DFT results

[optB86b-vdW] gamma-Si3N4 in Fd-3m: atomic volume = 8 Å^3/atom; vs measured: Si3N4 (P63/m): volume = 10.39 Å³/atom (200 K, diffraction)
[vdW-DF-cx] YAu4 in I4/mmm, tetragonal: atomic volume = 20 Å^3/atom
[PET-OMat-S (machine-learned potential)] SrSnTeO6 in P312, trigonal: atomic volume = 15 Å^3/atom
[vdW-DF2] BSi2Bi in I-42d, tetragonal: atomic volume = 21 Å^3/atom
[r²SCAN50] Ca3NAs in P6_3/mmc, hexagonal: atomic volume = 22 Å^3/atom; vs measured: Ca3NAs (Pnma): volume = 21.54 Å³/atom (diffraction)
[AM05] CrAl3 in I4/mmm, tetragonal (remark: not the ground state): atomic volume = 14 Å^3/atom
[optB88-vdW] Sc3Pd2Al3Si in P-62m, hexagonal: atomic volume = 18 Å^3/atom
[HSE06] pirquitasite (Ag2ZnSnS4) in I-4, tetragonal: atomic volume = 23 Å^3/atom
[PET-OMat-S (machine-learned potential)] Be3MgSeTe3 in R3m, -0.8% uniaxial strain along [0001]: atomic volume = 24 Å^3/atom
[MACE-MPA-0 (machine-learned potential)] CdTe: atomic volume = 37 Å^3/atom; vs measured: volume = 34.01 Å³/atom (diffraction)
[r2SCAN] MgNi2P2 in Fmmm, orthorhombic: atomic volume = 13 Å^3/atom
[GFN1-xTB (tight binding)] B4P2AsSb in P-4m2, tetragonal, uniaxial [001] strain of -1.5%: atomic volume = 13 Å^3/atom
[PET-MAD-S 1.6 (machine-learned potential)] ordered CsVTe0.5S0.5Se2 in P1, triclinic: atomic volume = 32 Å^3/atom
[PBEsol] Ba2TiMnSe6 in P-3m1, trigonal, (0001) plane strained biaxially by +2.25% (remark: not the ground state): atomic volume = 25 Å^3/atom
[HISS] AuCuF6 in R-3, rhombohedral: atomic volume = 15 Å^3/atom
[r2SCAN] CsAgSiC in Ama2, orthorhombic: atomic volume = 37 Å^3/atom
[r2SCAN] InGaNAs in P3m1, trigonal: atomic volume = 19 Å^3/atom
[vdW-DF2] ordered Hf0.5Ti1.5MoPt in I4mm, tetragonal: atomic volume = 18 Å^3/atom
[r2SCAN] La3LuCo4Si4 in I4mm: atomic volume = 20 Å^3/atom
[rSCAN] Ga2Sb in P6_3/mmc, hexagonal: atomic volume = 22 Å^3/atom
[LAK] SrLaRu2Ge2 in P4mm, tetragonal: atomic volume = 24 Å^3/atom
[N12] Zr3Si in I4/mmm: atomic volume = 20 Å^3/atom
[PBEsol] V6Pd2CuAu in Amm2, orthorhombic, uniaxial [001] strain of -2%: atomic volume = 14 Å^3/atom
[SevenNet-0 (machine-learned potential)] layered hexagonal MgMoN2: atomic volume = 10 Å^3/atom; vs measured: volume = 9.68 Å³/atom (298 K, diffraction)
[LDA] ordered Si0.5Sn0.5 in P-6m2, hexagonal, (0001) plane strained biaxially by +0.8%: atomic volume = 26 Å^3/atom
[HSEsol] Pd3FeZn2 in P4/mmm, tetragonal: atomic volume = 14 Å^3/atom
[mBEEF] Hg3Te2Cl2 in I213: atomic volume = 33 Å^3/atom; vs measured: volume = 29.01 Å³/atom (diffraction)
[PET-OMat-S (machine-learned potential)] CaAu2GaGe in I4mm: atomic volume = 21 Å^3/atom
[r²SCAN+D3(BJ)] WTi2S2Se4 in Cm, monoclinic: atomic volume = 20 Å^3/atom
[r2SCAN] ordered Hg0.5Mg0.5Se0.75Te0.25 in P-4m2, tetragonal, (100) plane strained biaxially by +0.8%: atomic volume = 29 Å^3/atom
[PBEsol] MgHgS2 in P-4m2, -1% uniaxial strain along [100]: atomic volume = 24 Å^3/atom
[optPBE-vdW] VRhSb in F-43m, cubic: atomic volume = 19 Å^3/atom